Shear modulus: theory against experiment

zinc-blende ZnTe: calculated: DFT-PBEsol 24.18 GPa; PBE0 24.6 GPa; DFT-PBE 22.45 GPa; DFT (LDA) 26.29 GPa; DFT-HSE06 24.3 GPa | lab: 23.5 GPa; 23.4 GPa; 23 GPa (polycrystal, 298 K)
cubic perovskite KMnF3 (Pm-3m): calculated: DFT-PBEsol 28.25 GPa; DFT-r2SCAN 31.45 GPa; DFT-HSE06 30.5 GPa; PBE0 30.4 GPa; DFT (LDA) 30.8 GPa | lab: 32.5 GPa (VRH average of elastic constants of Aleksandrov et al.); 30.96 GPa (cubic perovskite, 298 K, Hill average of single-crystal elastic constants, ultrasonic pulse)
L12 ScAl3: calculated: DFT-PBE 68.82 GPa; DFT-r2SCAN 80 GPa; PBE0 80.7 GPa; DFT-HSE06 77.3 GPa; DFT-PBEsol 73.79 GPa | lab: 68.4 GPa (polycrystal, ultrasonic pulse echo); 68 GPa (L1_2, 298 K)
Cr3Si (Pm-3n): calculated: DFT (LDA) 172 GPa; r2SCAN+rVV10 166 GPa; DFT-r2SCAN 160 GPa; DFT-PBE 155 GPa; PBE0 73.3 GPa | lab: 137 GPa
CaMgSi2O6 (C2/c): calculated: DFT-r2SCAN 44.3 GPa | lab: 67 GPa (clinopyroxene, 298 K); 63.7 GPa (diopside); 73 GPa (powder, ultrasonic interferometry)
rock-salt RbF (Fm-3m): calculated: DFT-PBE 13.29 GPa; PBE0 13.9 GPa; rev-vdW-DF2 14.8 GPa; DFT (LDA) 16.6 GPa; SevenNet-0 (machine-learned potential) 12.6 GPa | lab: 12.7 GPa; 13 GPa (rocksalt); 12.84 GPa (NaCl structure, polycrystal, 298 K, Voigt-Reuss-Hill average of single-crystal constants, from single-crystal elastic constants)
pyrite FeS2: calculated: DFT-HSE06 139 GPa; revTPSS 143 GPa; DFT-PBEsol 151.8 GPa; DFT-PBE 136 GPa; DFT (LDA) 162 GPa | lab: 132.5 GPa (pyrite); 125.7 GPa (pyrite, single crystal, 298 K); 125.8 GPa (pyrite, isotropic mean value for mineral)
halite (NaCl): calculated: PBE0 15.4 GPa; DFT-HSE06 15.3 GPa; DFT (LDA) 17.9 GPa; vdW-DF-cx 15.5 GPa; DFT-PBEsol 15.28 GPa | lab: 14.4 GPa (298 K); 14.5 GPa (rocksalt)